DFT results

monoclinic Br2 Cl1 In1 (Cm, no. 8) | HSE06+D3 | average volume per atom 31 Å³ per atom
rhombohedral sodium lutetium sulfide (R-3m, no. 166) | AM05 | average volume per atom 21 Å³ per atom; vs experiment: volume 21.49 Å³/atom (293 K, diffraction)
cubic Ag1 Al1 Ni1 Ti1 (F-43m, no. 216) | HSE | N(E) within ~0.2 eV of EF 0.368 states/eV per atom | mean Fermi speed 4.787 10⁵ m/s
orthorhombic ordered Cd0.25Zn0.75S (Amm2, no. 38), (001) biaxial strain, ε∥ = +1.6%, ε⊥ = 0 | B3LYP | calculated Eg 3.0 eV; vs experiment: Cd0.25Zn0.75S (alloy, P63mc): band gap 3.2 eV (film, optical absorption)
BaBeGeO4 (Cm) | GGA-PBEsol | average volume per atom 14 Å³ per atom
In4BiSb2Se (I-42m), +2% biaxial strain in the (100) plane, other dimensions held | PET-OMAD-S (machine-learned potential) | softest optical mode frequency at q = 0 (negative if unstable) 38.21 cm⁻¹
orthorhombic Fe1 O3 Sc1 (Amm2, no. 38) | optB88-vdW (remark: not the ground state; doubtful: it includes the strain energy of another functional's geometry) | enthalpy of formation -2.4 eV per atom
rhombohedral C4 Ta1 Ti2 V1 (R-3m, no. 166) | HSE | average volume per atom 10 Å³ per atom
cubic O6 Ra2 Se1 Zn1 (Fm-3m, no. 225) | HISS (remark: doubtful: the cell is unstable against strain in DFT) | elastic stiffness coefficient c11 109.2 GPa | elastic stiffness coefficient c12 150.3 GPa | elastic stiffness coefficient c44 106.2 GPa
orthorhombic Al4 Cu2 Ir1 (Cmmm, no. 65) | LDA | average volume per atom 14 Å³ per atom
monoclinic C1 Si3 Sn1 (Cm, no. 8) | r²SCAN | average volume per atom 18 Å³ per atom
tetragonal Ge1 Hf2 (I4/mcm, no. 140), [100] axis strained uniaxially by +1.5% | GGA-PBEsol | EPC constant λ 0.266 | 300 K electron mean free path 8.957 nm
tetragonal Au1 Ir1 Zn1 Zr1 (I-4m2, no. 119) | r²SCAN (remark: doubtful) | isotropically averaged Drude plasma energy 1.671 eV | Drude plasma energy ħω_p along the c axis 1.378 eV | basal-plane resistivity scaling figure of merit (ρ0λ) 68.94 10⁻¹⁶ Ω m² | ρλ along the c-axis 72.27 10⁻¹⁶ Ω m²
BaIrRhB2 (I-4m2) | r2SCAN-L | enthalpy of formation -0.6 eV per atom
trigonal Cd2 In1 Pd9 (P-3m1, no. 164) | r²SCAN | N(E) within ~0.4 eV of EF 0.799 states/eV per atom | highest zone-center phonon frequency of the computed cell 197.6 cm⁻¹ | excess enthalpy over a mechanical mixture of Pm-3m Pd3In and Pm-3m Pd3Cd 0.901 meV per atom
rhombohedral antimony selenide bromide (R3m, no. 160) | SOGGA (remark: doubtful: it includes the strain energy of another functional's geometry) | enthalpy of formation -0.5 eV per atom
cubic Co2 Ga1 Ru1 (Fm-3m, no. 225) | HSE | calculated Eg 0.0 eV
V3W5 (Im-3m), -1.5% biaxial strain in the (110) plane | PBEsol+DMFT | largest local d moment surviving at long times in the paramagnet 0.118 μ_B | largest instantaneous d-shell moment m_inst 1.779 μ_B | mass enhancement factor 1.086
tetragonal Fe2 Ti3 Zn1 (P4/mmm, no. 123) | HSE (remark: without LO-TO splitting) | ω_max(Γ) 370 cm⁻¹
tetragonal S2 Te1 Zn3 (I-4m2, no. 119), under biaxial strain of +3.6% in the (001) plane | Stillinger-Weber (force field) | energy relative to the unstrained structure 22.77 meV per atom | average in-plane stress (tensile positive) 4.202 GPa
monoclinic Ge6 Pb1 Si2 Sn7 (Pm, no. 6) | TM (remark: doubtful: it includes the strain energy of another functional's geometry) | enthalpy of formation 0.1 eV per atom
trigonal Pt1 S3 Se3 Ti2 (P3m1, no. 156), at the lattice parameters of Sn2PtS3Se3 | HISS | calculated direct gap Eg,dir 1.109 eV
cubic Ba2 In1 O6 P1 (Fm-3m, no. 225) | r²SCAN | volumetric mass density 6.936 g/cm³ | mean nearest-neighbour distance 2.012 Å | a 7.908 Å | ⟨dNN⟩ (P site, 6-fold coordination) 1.759 Å
trigonal lithium hexafluorostannate (P-31m, no. 162) | r²SCAN | enthalpy of formation -3.0 eV per atom
wolframite-type indium orthovanadate (P2/c, no. 13) | rev-vdW-DF2+U | calculated direct gap Eg,dir 2.037 eV
rhombohedral H2 Hf1 S1 (R3m, no. 160) | GGA-PBEsol | enthalpy of formation -1.0 eV per atom
tetragonal Bi1 In4 Sb3 (I4mm, no. 107) | GGA-PBEsol | volumetric mass density 7.660 g/cm³ | mean nearest-neighbour distance 3.019 Å | a 6.816 Å | c lattice constant 9.646 Å | mean bond length at the Bi site for 4-fold coordination 3.074 Å | mean bond length at the Sb site for 4-fold coordination 3.013 Å
NaLaSn2O6 (R3), on the lattice of NaLaTi2O6 | vdW-DF-C09 | calculated Eg 3.3 eV
hexagonal Cl5 I1 Rb6 (P-62m, no. 189) | GGA-PBEsol (remark: doubtful) | hole effective mass (harmonic mean over directions) 2.793 m_0
orthorhombic H1 Rh1 S2 (Pmn21, no. 31), under biaxial strain of -1% in the (010) plane | HSE06+D3 | maximum first-shell Rh–neighbour separation r_max 2.362 Å | strain perpendicular to the (010) plane 1.183 %
Y2CuIn (P4/mmm) | BEEF-vdW | enthalpy of formation -0.4 eV per atom
orthorhombic As5 Ga6 In1 Sb2 (Imm2, no. 44) | HSE | calculated direct gap Eg,dir 0.530 eV